Computed values

[PBE] B2 AlRu (Pm-3m, cubic), -0.5% (111) biaxial strain: atomic volume = 13 Å^3/atom [lab value: unstrained AlRu (Pm-3m): volume = 13.39 Å³/atom (diffraction)]
[r2SCAN] CoAgAl2 (P4/mmm): N(E) within ~0.2 eV of EF = 0.235 states/eV per atom, average Fermi velocity = 8.942 10⁵ m/s, spin polarization ratio near the Fermi energy = 25.23 %, maximum site-projected spin moment = 0.739 μB
[PBEsol] Zr3Si3N8 (Pm, monoclinic) (remark: doubtful: it includes the strain energy of another functional's geometry): E_f = -1.2 eV/atom
[HSE03] tetragonal PdS, at a pressure of 3 GPa: calculated Eg = 0.7 eV [lab value: PdS (P42/m): band gap = 1.6 eV (approximate, n-type)]
[LAK] ordered Mg0.25Zn0.75O (Cc, monoclinic) (remark: doubtful: it includes the strain energy of another functional's geometry): E_f = -2.1 eV/atom
[GW (G₀W₀@PBE)] SnSrNa2O4 (P-6m2, hexagonal), uniaxial strain ∥ [0001]: +0.8%: calculated Eg = 1.9 eV
[PBE+U] BaSrTi2O6 (R3m), -1% biaxial strain in the (0001) plane: CBM effective mass = 0.77 mₑ
[PBEsol] ordered CaSe0.75Te0.25 (Cm, monoclinic): CBM effective mass = 0.30 mₑ
[HSE06@PBE] NbF5 (I4/m, tetragonal): calculated Eg = 7.0 eV
[r²SCAN+rVV10] BiSb3Se4Te2, sheet, +1.6% biaxial strain in its plane: electron affinity = 5.0 eV
[PBEsol] CSi2 (P3m1, trigonal): N(E) within ~0.4 eV of EF = 0.328 states/eV per atom
[PBE] GaCuFeCr (P4mm, tetragonal), at a pressure of 16 GPa: N(E) within ~0.4 eV of EF = 0.820 states/eV per atom, maximum site-projected spin moment = 2.741 μB
[WC] TiSiO4 (P2), +4.5% shear strain between [100] and [001]: calculated smallest direct gap = 4.013 eV
[PBE] PtTiSi (F-43m, cubic), +1% uniaxial deformation along [001], cell otherwise fixed: calculated smallest direct gap = 1.691 eV
[rev-vdW-DF2] RbNb2O5 (Cmmm): N(E) within ~0.2 eV of EF = 0.217 states/eV per atom
[PBE+D3(BJ)] ordered TaPtS0.5Se3.5 (Pm, monoclinic), (001) plane strained biaxially by +2.25%, remaining dimensions unchanged: mean nearest-neighbour distance = 2.511 Å, smallest first-neighbour distance of platinum = 2.406 Å, longest Pt bond length in the first coordination shell = 3.111 Å
[LDA] ordered Hf0.5Ti0.5Si2 (C2/m, monoclinic): E_f = -0.6 eV/atom
[PET-OMAD-S+D3(BJ) (machine-learned potential)] InGaN2 (P3m1), -1.2% uniaxial strain along [0001]: atomic volume = 13 Å^3/atom
[PBEsol] SnTiSr2O6 (I4/m, tetragonal), +1.6% uniaxial deformation along [100], cell otherwise fixed: mean nearest-neighbour distance = 2.097 Å, smallest first-neighbour distance of titanium = 1.954 Å, longest Ti bond length in the first coordination shell = 1.967 Å
[HSE06@PBE] ordered Ga0.5Al0.5N (Pm, monoclinic), +2.4% (010) biaxial strain: calculated Eg = 3.8 eV
[PBEsol] HfSrI2 (P-3m1, trigonal): E_f = -0.6 eV/atom
[PET-OMat-S (machine-learned potential)] Sc5B2N7 (R3m, rhombohedral): lowest zone-centre optic mode frequency (negative when imaginary) = -306.9 1/cm
[LDA] ordered W0.75Mo0.25 (P2/m, monoclinic), uniaxial strain ∥ [100]: -1.5% (remark: doubtful): E(ε) − E(0) = 4.362 meV per atom
[PBEsol] CuNi2 (I4/mmm, tetragonal), +2% (001) biaxial strain: calculated Eg = 0.0 eV
[EAM (force field)] PdCoPt (Imm2, orthorhombic): lowest zone-centre optic mode frequency (negative when imaginary) = 110.0 1/cm
[LDA] Mg2SnGeO6 (R3) (remark: doubtful: it includes the strain energy of another functional's geometry): E_f = -2.5 eV/atom
[PBEsol] CaO2 (I4/mmm): density = 3.349 g/cm³, mean nearest-neighbour distance = 1.805 Å, unit-cell parameter a = 3.255 Å, unit cell dimension c = 6.744 Å, mean bond length between the Ca site and its 10 nearest neighbours = 2.461 Å [lab value: density = 3.23 g/cm³, a = 3.55, c = 5.92 Å (C11)]
[PBE] 4H-Ge: atomic volume = 24 Å^3/atom [lab value: Ge (Fd-3m): volume = 22.63 Å³/atom (298 K, diffraction)]
[PBE+U] Mn4Nd3LaO12 (Pm, monoclinic): E_f = -3.0 eV/atom
[PBEsol] ZnPbSeTe (P3m1, trigonal): lowest zone-centre optic mode frequency (negative when imaginary) = 18.66 1/cm
[PBEsol] fluorite-type LuH2 (remark: without LO-TO splitting): highest phonon wavenumber at q = 0 (without LO–TO splitting) = 1200 1/cm [lab value: highest zone-centre phonon = 1200 cm⁻¹ (powder, Raman spectroscopy)]
[r2SCAN] Zr3Te2S (R32, rhombohedral), +1.6% (0001) biaxial strain: lowest zone-centre optic mode frequency (negative when imaginary) = 114.2 1/cm